Compound; Space group; Case; Functional; Remark; Result; observed
a (001) superlattice of rock-salt MgO and BeO; -; 5 and 1 cation planes in turn, stress-free, space group P21, pseudocubic axes a ≤ b; r2SCAN+rVV10; "not checked against measurements; functionals give different space groups"; "unit-cell dimension a 4.194 Å; b-axis lattice constant 4.202 Å; lattice constant c 4.095 Å; unit-cell volume per formula unit (V/Z) 18.04 Å^3; maximum deviation of the cell angles from 90° 0.7 degrees"; -
rs-Al0.67Sc0.33N doped with 6.25% O (anion-site basis) and containing 2.08% compensating cation vacancies (cation-site basis); -; fully relaxed Al31Sc16N45O3 supercell, one special quasi-random structure; r2SCAN meta-GGA; not checked against measurements; a-axis length 4.217 Å; -
rutile TiO2 with 2 Lu for Ti and 1 O vacancy in 16 formula units; -; lowest arrangement found, stress-free, space group P1, the ideal rutile cell's axes a ≤ b; r2SCAN+rVV10; "not checked against measurements; the rutile cell can't hold a distortion that may lower it"; "unit-cell dimension a 4.623 Å; b-axis lattice constant 4.642 Å; lattice constant c 3.025 Å; unit-cell volume per formula unit (V/Z) 32.43 Å^3; maximum deviation of the cell angles from 90° 2.4 degrees"; -
GaN (wurtzite), Ca content 16.7% and Si content 16.7% of cation sites; -; (0001) thin film under -2% biaxial strain, one quasirandom Ga32Ca8Si8N48 supercell; DFT-LDA; not checked against measurements; "a-axis length 3.143 Å; c 5.236 Å"; -
Hg2Sr; P6/mmm; -; r2SCAN meta-GGA; the lattice has imaginary phonons at 295 K in one or more functionals; "unit cell dimension a 5.033 Å; lattice constant c 3.919 Å"; a = 4.929, c = 3.869 Å (AlB2 type)
polar Pca2₁ HfO2 with cation-site fractions of 6.25% La and 6.25% Ta; -; (001) thin film under +2% biaxial strain, one quasirandom Hf28La2Ta2O64 supercell; DFT-LDA; not checked against measurements; "a-axis length 5.307 Å; b lattice parameter 5.117 Å; c 4.967 Å"; -
B3-type AlN with Sb at 16.7% cation-site occupancy; -; fully relaxed Al40Sb8N48 supercell, one special quasi-random structure; r2SCAN meta-GGA; not checked against measurements; a-axis length 4.500 Å; -
wurtzite GaN alloyed with Y at 33.3% of the cation sites; -; fully relaxed Ga32Y16N48 supercell, one special quasi-random structure; r2SCAN meta-GGA; not checked against measurements; "a-axis length 3.405 Å; c 5.314 Å"; -
charge-compensated Gd/Ce co-doped polar orthorhombic HfO2 (Pca2_1) with Gd on 12.5% and Ce on 6.25% of cation sites and vacancies on 3.12% of O sites; -; fully relaxed Hf26Gd4Ce2O62 supercell, one special quasi-random structure; r2SCAN+rVV10; "not checked against measurements; the polar phase is strongly distorted"; "a-axis length 5.234 Å; b lattice parameter 5.120 Å; c 5.129 Å"; -
Ca-substituted polar orthorhombic Hf0.5Zr0.5O2 with Ca on 3.12% of cation sites and 1.56% of the O sites vacant to compensate it; -; (001) thin film under 0% biaxial strain, one quasirandom Zr16Hf15CaO63 supercell; r2SCAN meta-GGA; not checked against measurements; "a-axis length 5.269 Å; b lattice parameter 5.056 Å; c 5.098 Å"; -
layered perovskite Sr3Ti2O7 (Ruddlesden-Popper type) with Hf occupying 1 of the Ti sites in every 2 formula units; -; stress-free, space group C2, the ideal Ruddlesden-Popper cell's axes a ≤ b; DFT-LDA; "not checked against measurements; its symmetry isn't settled"; "unit-cell dimension a 3.878 Å; b-axis lattice constant 3.878 Å; lattice constant c 20.379 Å; unit-cell volume per formula unit (V/Z) 153.25 Å^3; mean angle subtended at a shared anion by adjacent octahedral cations 170.6 degrees"; -
S6SnTa3; P6_3/mcm; -; r2SCAN meta-GGA; -; "unit cell dimension a 5.790 Å; lattice constant c 14.591 Å"; -
polar orthorhombic (Pca21) Hf0.5Zr0.5O2 with Ce on 6.25% of the cation sites; -; (111) thin film under -2% biaxial strain, one quasirandom Hf15Zr15Ce2O64 supercell; DFT (PBEsol); not checked against measurements; "a-axis length 5.208 Å; b lattice parameter 5.033 Å; c 5.061 Å"; -
wurtzite GaN with Lu on 8.33% of the cation sites; -; stress-free, one quasi-random Ga44Lu4N48 cell; DFT-LDA; not checked against measurements; "a-axis length 3.195 Å; c 5.168 Å"; -
zinc-blende-structured AlN with 4.17 compensating cation vacancies per 100 cation sites and 4.17 compensating N vacancies per 100 N sites; -; σ = 0, Al46N46 supercell; r2SCAN+rVV10; -; a-axis length 4.382 Å; -
B-substituted polar orthorhombic ZrO2 with B on 12.5% of cation sites and 3.12% of the O sites vacant to compensate it; -; fully relaxed Zr28B4O62 supercell, one special quasi-random structure; DFT (PBEsol); "not checked against measurements; the polar phase is strongly distorted"; "a-axis length 5.235 Å; b lattice parameter 5.113 Å; c 5.019 Å"; -
Ga-substituted polar orthorhombic Hf0.5Zr0.5O2 with Ga on 12.5% of cation sites and 3.12% of the O sites vacant to compensate it; -; (111) thin film under +2% biaxial strain, one quasirandom Hf14Zr14Ga4O62 supercell; DFT (PBEsol); "not checked against measurements; the polar phase is strongly distorted"; "a-axis length 5.269 Å; b lattice parameter 5.034 Å; c 5.113 Å"; -
anatase TiO2 with 2 In for Ti and 2 interstitial H in 8 formula units; -; lowest arrangement found, stress-free, space group P1, the ideal anatase cell's axes a ≤ b; DFT (PBEsol); not checked against measurements; "unit-cell dimension a 3.775 Å; b-axis lattice constant 3.783 Å; lattice constant c 10.265 Å; unit-cell volume per formula unit (V/Z) 36.64 Å^3; maximum deviation of the cell angles from 90° 1.3 degrees"; -
LuOs2Si2; I4/mmm; -; RPBE; -; "unit cell dimension a 4.1756 Å; lattice constant c 9.6386 Å"; a = 4.12, c = 9.573 Å
polar orthorhombic (Pca21) ZrO2; -; (011) film at -2% biaxial strain; r2SCAN+rVV10; not checked against measurements; "a-axis length 5.165 Å; b lattice parameter 5.068 Å; c 5.072 Å"; -
AlN in the flat-layer P6_3/mmc-type hexagonal structure (planarity imposed), 8.33% of cation sites occupied by Lu; -; epitaxially strained to the (0001) plane of the wurtzite phase at +2% biaxial strain, single Al44Lu4N48 SQS; r2SCAN+rVV10; not checked against measurements; "a-axis length 3.220 Å; c 4.371 Å"; -
Hf0.5Zr0.5O2 in the polar orthorhombic Pca2_1 phase; -; (101) thin film under -3% biaxial strain, one quasirandom Hf16Zr16O64 supercell; DFT (PBEsol); not checked against measurements; "a-axis length 5.244 Å; b lattice parameter 4.883 Å; c 5.048 Å"; -
rutile-structured TiO2 with 2 yttrium substituted for titanium and 2 interstitially incorporated lithium per 8 formula units; -; lowest arrangement found, stress-free, space group Ima2, the ideal rutile cell's axes a ≤ b; r2SCAN+rVV10; not checked against measurements; "unit-cell dimension a 4.834 Å; b-axis lattice constant 4.834 Å; lattice constant c 3.118 Å; unit-cell volume per formula unit (V/Z) 36.27 Å^3; maximum deviation of the cell angles from 90° 5.3 degrees"; -
Ge-doped rocksalt Al0.75Sc0.25N with Ge on 12.5% of cation sites and charge-compensating cation vacancies on 4.17%; -; fully relaxed Al28Sc12Ge6N48 supercell, one special quasi-random structure; r2SCAN+rVV10; not checked against measurements; a-axis length 4.188 Å; -
rock salt AlN with Dy on 4.17% of the cation sites; -; stress-free, one quasi-random Al46Dy2N48 cell; r2SCAN meta-GGA; not checked against measurements; a-axis length 4.092 Å; -
TiO2 (anatase) with mixed substitutional and interstitial Sc doping (3 in place of Ti and 1 interstitial per 12 f.u.); -; lowest-energy configuration found, zero stress, space group P1, axes of the ideal anatase cell with a ≤ b; r2SCAN+rVV10; not checked against measurements; "unit-cell dimension a 3.860 Å; b-axis lattice constant 3.954 Å; lattice constant c 9.563 Å; unit-cell volume per formula unit (V/Z) 36.49 Å^3; maximum deviation of the cell angles from 90° 0.3 degrees"; -
layered hexagonal (held flat) Al0.75Sc0.25N with Mg on 18.8% of the cation sites and compensating vacancies on 6.25% of the N sites; -; stress-free, one quasi-random Al27Sc12Mg9N45 cell; DFT (PBEsol); not checked against measurements; "a-axis length 3.457 Å; c 4.287 Å"; -
Si-doped rutile TiO2 (1 Si replacing Ti in 8 formula units); -; fully strained epitaxial (101) film on MoO2, P1 phase, ideal rutile axes; DFT (PBEsol); not checked against measurements; "unit-cell dimension a 4.654 Å; b-axis lattice constant 4.846 Å; lattice constant c 2.874 Å; unit-cell volume per formula unit (V/Z) 32.37 Å^3; maximum deviation of the cell angles from 90° 2.6 degrees"; -
wurtzite GaN with Mg on 4.17% of the cation sites and O on 4.17% of the anion sites; -; fully relaxed Ga46Mg2N46O2 supercell, one special quasi-random structure; r2SCAN meta-GGA; not checked against measurements; "a-axis length 3.190 Å; c 5.187 Å"; -
SrCu2Ga; R-3m; -; r2SCAN meta-GGA; -; "unit cell dimension a 4.2373 Å; lattice constant c 15.9961 Å"; a = 4.271, c = 15.925 Å (diffraction)
layered hexagonal (held flat) AlN with Dy on 8.33% of the cation sites; -; stress-free, one quasi-random Al44Dy4N48 cell; DFT (PBEsol); not checked against measurements; "a-axis length 3.360 Å; c 4.245 Å"; -
perovskite cell of 8 SrTiO3 units with 4 of its strontium atoms replaced by barium; -; one quasi-random cell, (001) film clamped to the lattice of LaNiO3, space group P42mc, pseudocubic axes a ≤ b; DFT-LDA; "not checked against measurements; functionals give different forms of the perovskite cell; for one orientation of the dopants"; "unit-cell dimension a 3.759 Å; b-axis lattice constant 3.759 Å; lattice constant c 4.165 Å; unit-cell volume per formula unit (V/Z) 58.85 Å^3; mean angle subtended at a shared anion by adjacent octahedral cations 167.4 degrees"; -